DFT results

rhombohedral Pb4Se2SnTe3 [No. 160] / hybrid DFT (HSE06) / mean atomic volume: 31.9 Å3/atom
rhombohedral strontium gold phosphide (Sr2AuP) [No. 166] / DFT (PBEsol) / mean atomic volume: 30.2 Å3/atom
trigonal potassium aluminum fluoride (K2AlF6) [No. 164] / hybrid DFT (HSE06) / mean atomic volume: 14.4 Å3/atom
fluorite-type PtAl2 [Fm-3m], +2.4% uniaxial strain along [111] / hybrid DFT (HSE06) / mean atomic volume: 17.3 Å3/atom [measured: unstrained PtAl2 (Fm-3m): volume = 17.20 Å³/atom (diffraction)]